Ag₂HgSnTe₄ (I4̄2m, tetragonal) by PET-OMat-S (machine-learned potential) => mean atomic volume 35.0 Å^3/atom
PbCd₂SSe₂ (P3m1, trigonal) by MACE-MPA-0 (machine-learned potential) => mean atomic volume 24.7 Å^3/atom
W₈Hg (I4/mmm, tetragonal), ε_[001] = +3.6%, uniaxial by HSE06 => mean atomic volume 16.5 Å^3/atom
ZrTaAg (P4/nmm, tetragonal) by HISS+SOC => mean atomic volume 19.3 Å^3/atom
SrRuTeO₆ (P312, trigonal), ε_[0001] = -1.6%, uniaxial by PBEsol => mean atomic volume 13.9 Å^3/atom
Ti₂Ir (I4/mmm, tetragonal) by rev-vdW-DF2 => mean atomic volume 15.2 Å^3/atom
CaFeOS (Cmc2₁, orthorhombic) by r2SCAN => mean atomic volume 17.0 Å^3/atom; vs measured: CaFeOS (P63mc): volume = 17.29 Å³/atom (293 K, diffraction)
fcc Au, under biaxial strain of +1.5% in the (111) plane by PBEsol => mean atomic volume 17.2 Å^3/atom; vs measured: unstrained Au (Fm-3m): volume = 16.88 Å³/atom (293 K, diffraction)
Ga₇AlS₈ (P3m1, trigonal), ε_[112̄0] = +1%, uniaxial by rVV10 => mean atomic volume 22.5 Å^3/atom
MgHgS₂ (Pmc2₁, orthorhombic) by PBEsol => mean atomic volume 23.9 Å^3/atom
BeZnSe₂ (P3m1, trigonal) by PBEsol => mean atomic volume 19.6 Å^3/atom
Hf2Ni2GaSb (I-42d) by SevenNet-l3i5 (machine-learned potential) => mean atomic volume 18.3 Å^3/atom
Ti₆In₂C (P4/mmm, tetragonal) by MACE-MPA-0 (machine-learned potential) => mean atomic volume 16.4 Å^3/atom
AlInGa₄PAs₅ (Pmm2, orthorhombic) by HSE06 => mean atomic volume 23.4 Å^3/atom
1T-HfS2 (P-3m1), at 4 GPa by r2SCAN+D3(BJ) => mean atomic volume 20.3 Å^3/atom
Cs₂SrZn₂Se₃S (Cm, monoclinic) by PBEsol => mean atomic volume 29.4 Å^3/atom
ScMgAl (Imma, orthorhombic) by AM05 => mean atomic volume 20.2 Å^3/atom
β-Ga₂O₃, under biaxial strain of +1.5% in the (010) plane by GFN1-xTB (tight binding) => mean atomic volume 11.4 Å^3/atom; vs measured: unstrained Ga2O3 (C2/m): volume = 10.44 Å³/atom (273 K, diffraction)
KYSe₂ (P3̄m1, trigonal) by PET-OMAD-S (machine-learned potential) => mean atomic volume 28.5 Å^3/atom
Na₃MnH₆ (R3̄, rhombohedral), under biaxial strain of -1.2% in the (112̄0) plane by HSE06 => mean atomic volume 10.6 Å^3/atom
Al₂S₂IBr (Cm, monoclinic) by PET-OMat-S+D3(BJ) (machine-learned potential) => mean atomic volume 27.6 Å^3/atom
TiZr₂MoN₄ (P3m1, trigonal) by r2SCAN (remark: doubtful) => mean atomic volume 11.2 Å^3/atom
CdCN2 (R-3m), +0.8% biaxial strain in the (11-20) plane by PBEsol => mean atomic volume 13.1 Å^3/atom; vs measured: unstrained CdCN2 (R-3m): volume = 13.10 Å³/atom (diffraction)
Ru₄NiPd₃P₄ (P4̄3m, cubic) by PBEsol => mean atomic volume 13.7 Å^3/atom
Ta₄Ge₃Sn (Pm, monoclinic) by r2SCAN-L => mean atomic volume 19.3 Å^3/atom
CaMgGe3 (Pmn21) by PBEsol => mean atomic volume 24.3 Å^3/atom
Au₃GeS₄ (I4̄2m, tetragonal) by HSE06 => mean atomic volume 21.9 Å^3/atom
LaCu₂InO₄ (P3̄m1, trigonal) by HSE06 => mean atomic volume 16.0 Å^3/atom
SrRu2SiP (I4mm) by HSE06 => mean atomic volume 17.8 Å^3/atom
TiNbTa₄ (F4̄3m, cubic) by MACE-MPA-0 (machine-learned potential) => mean atomic volume 19.2 Å^3/atom
Rb₂LiYCl₆ (Fm3̄m, cubic) by mBEEF => mean atomic volume 28.2 Å^3/atom
rock-salt ZnO, ε_[001] = -1.5%, uniaxial by LDA => mean atomic volume 9.3 Å^3/atom; vs measured: unstrained ZnO (P63mc): volume = 11.80 Å³/atom (diffraction)